In the lab, unstrained InAg3 (Pm-3m) shows a volume of 17.79 Å³/atom (diffraction). At the DFT-LDA level, α′-InAg3 (+3.6% [111] uniaxial strain) shows a volume of 18 Å³/atom.
According to DFT (PBEsol), Au4Pd3Mn (Immm, No. 71) has a volume of 16 Å³/atom.
At the PET-MAD-S 1.6 (machine-learned potential) level, ordered In0.2Sc0.8N (I4/m, No. 87) shows a volume of 12 Å³/atom.
According to r2SCAN+D3(BJ), GeSeTe (P1, No. 1) has a volume of 30 Å³/atom.